Simulation summary

We ran DFT (PBE) on TiTaRu2 (Pmma) and found that its calculated band gap is 0.00 eV.

We ran DFT (PBE) on MgCdSn2O6 (R3) (-1.5% biaxial strain in the (11-20) plane) and found that its calculated band gap is 1.65 eV.

When SiC3 (P-4m2) is calculated with rev-vdW-DF2, the calculated band gap is 1.52 eV.

When ZrTiS4 (P-4m2) (at 2 GPa) is calculated with rSCAN, the calculated band gap is 0.41 eV.

We ran PW91 on layered LiCoO2 (R-3m) and found that its calculated band gap is 1.07 eV.

When MgZnO2 (P3m1) (+3% biaxial strain in the (0001) plane, other dimensions held) is calculated with GW (G0W0 from PBE), the calculated band gap is 3.30 eV. As measured, MgZnO2 (alloy, P63mc) has a band gap of 4.5 eV (film).

We ran DFT-LDA on CaSn2ZnO4 (P4mm) (at 2 GPa) and found that its calculated band gap is 1.51 eV.

We ran HSE06@PBE on MgZn3O4 (Cm) (at 7.5 GPa) and found that its calculated band gap is 3.28 eV. Experimentally, MgZn3O4 (alloy, P63mc) has a band gap of 3.83 eV (film, optical absorption).